DFT results

Compound	Space group	Case	Functional	Result	expt.
Pd$_{5}$Si$_{3}$	Cmmm, No. 65	-	GGA-PBEsol	near-Fermi-level density of states (DOS, window half-width ≈ 0.2 eV) 0.413 states/eV per atom	-
lanthanum zirconate	C2/m, No. 12	-	CHGNet 0.3.0 (machine-learned potential)	G$_{VRH}$ 20.53 GPa; E$_{Hill}$ 57.57 GPa; Poisson's ratio (Voigt–Reuss–Hill average) 0.402; longitudinal sound velocity v$_{l}$ (polycrystalline) 5.203 km s⁻¹; transverse sound velocity v$_{t}$ of the polycrystalline aggregate 2.107 km s⁻¹; Debye temperature derived from elastic moduli 267.7 K	La2Zr2O7 (Fd-3m): Young's modulus = 236.2 GPa (polycrystal, 95.5% dense, pulse-echo), Poisson's ratio = 0.28, longitudinal speed of sound = 6.371 km/s (polycrystal, 98.75% dense, ultrasonic reflection), transverse speed of sound = 3.72 km/s (polycrystal, 98.75% dense, ultrasonic reflection); La2Zr2O7 (pyrochlore, Fd-3m): shear modulus = 94.2 GPa (ceramic, 298 K, fully dense value, ultrasonic pulse-echo)
InKS$_{2}$	Pna2$_{1}$, No. 33	+2% biaxial strain in the (100) plane	GAM	calculated electronic band gap 2.20 eV	-
In$_{3}$Cu$_{2}$Ti$_{3}$	P$\bar{6}$2m, No. 189	+1.6% biaxial strain in the (0001) plane, other dimensions held	GGA-PBEsol	⟨d$_{NN}$⟩ 2.722 angstrom; shortest Ti–neighbor distance in the first coordination shell 2.675 angstrom; largest Ti–ligand distance in the first coordination shell 3.059 angstrom	-
Sc2FeAl4Sn2	I4/mmm	-	GGA-PBEsol	near-Fermi-level density of states (DOS, window half-width ≈ 0.2 eV) 0.336 states/eV per atom; G$_{VRH}$ 41.45 GPa; E$_{Hill}$ 107.8 GPa; C$_{11}$ 175.7 GPa; C$_{12}$ 48.14 GPa; C$_{13}$ 45.71 GPa	-
ilmenite-type calcium stannate	-	-1.5% biaxial strain in the (0001) plane	HSE06+BSE	RI at 589 nm (incl. excitons) 1.996	-
MgSiO3	P21/c	+3% biaxial strain in the (100) plane	LDA	effective mass of electrons 0.43 m_e	-
LaPbN	P4/nmm, No. 129	-	GGA-PBEsol	near-Fermi-level density of states (DOS, window half-width ≈ 0.2 eV) 0.724 states/eV per atom	-
Au$_{2}$Rb$_{2}$SeS$_{5}$	C2, No. 5	-	LDA	calculated lowest direct band-gap energy E$_{dir}$ 1.738 eV	-
Tl3AsSe3	R3m	+2.25% uniaxial strain along [1-100]	rev-vdW-DF2	atomic volume 30.1 Å^3/atom	unstrained Tl3AsSe3 (R3m): volume = 28.50 Å³/atom (diffraction)
MnN	I4/mmm	+2% biaxial strain in the (001) plane	PET-OMat-S (machine-learned potential)	elastic strain energy 4.988 meV per atom; average of the two in-plane principal stresses (tension taken as positive) 3.792 GPa	-
Co2AlSi	Fm-3m	spins alternating (111) planes	OFR2	atomic volume 10.6 Å^3/atom	-
SrNaSb	P6$_{3}$/mmc, No. 194	+1% uniaxial strain along [1-100], other dimensions held	rSCAN	elastic strain energy 0.338 meV per atom; uniaxial normal stress (compression negative) 0.384 GPa	-
ScMg$_{2}$N	R$\bar{3}$m, No. 166	on the lattice of Mg2InN	HSE	C$_{44}$ 24.05 GPa; Poisson's ratio (Voigt–Reuss–Hill average) 0.299; longitudinal sound velocity v$_{l}$ (polycrystalline) 6.747 km s⁻¹; transverse sound velocity v$_{t}$ of the polycrystalline aggregate 3.615 km s⁻¹; Debye temperature derived from elastic moduli 466.5 K	-
Sn$_{7}$SSe$_{5}$Te	R3m, No. 160	-	r²SCAN	E$_{form}$ -0.38 eV per atom	-
NiCo$_{2}$Cu	I$\bar{4}$m2, No. 119	-	GGA-PBEsol	orbital moment of the most magnetic element 0.076 Bohr magnetons; G$_{VRH}$ 92.75 GPa; E$_{Hill}$ 243.5 GPa; C$_{11}$ 281.4 GPa; C$_{12}$ 176.5 GPa; C$_{13}$ 186.5 GPa	-
HgPb$_{4}$Te$_{5}$	I4/mmm, No. 139	-2% biaxial strain in the (001) plane	r²SCAN	lattice parameter a 4.492 angstrom; unit-cell parameter c 32.49 angstrom; crystal density 8.446 g/cm³; ⟨d$_{NN}$⟩ 3.176 angstrom; shortest Pb–neighbor distance in the first coordination shell 3.176 angstrom; largest Pb–ligand distance in the first coordination shell 3.310 angstrom	-
Be$_{2}$SrNa$_{2}$F$_{8}$	R$\bar{3}$m, No. 166	-	r2SCAN0	calculated lowest direct band-gap energy E$_{dir}$ 10.68 eV	-
SnP$_{2}$O$_{6}$F$_{2}$	P$\bar{3}$, No. 147	-	r2SCAN+D3(BJ)	E$_{form}$ -2.45 eV per atom	-
Zn$_{2}$CuBa	Cmcm, No. 63	-	vdW-DF-C09	E$_{form}$ -0.14 eV per atom	-
BaAg2Ge2	I4/mmm	-	HSE	near-Fermi-level density of states (DOS, window half-width ≈ 0.2 eV) 0.309 states/eV per atom	-
Mo3S4	R-3	-	HSE	calculated electronic band gap 0.00 eV	band gap = 0 eV (Mo6PbS8 type, a metal, no gap)
copper peroxide	Cmcm, No. 63	-	LDA	E$_{form}$ -0.36 eV per atom	-
Mo2GaC MAX phase	P63/mmc	-0.8% uniaxial strain along [0001]	LDA (VWN)	near-Fermi-level density of states (DOS, window half-width ≈ 0.2 eV) 0.577 states/eV per atom	-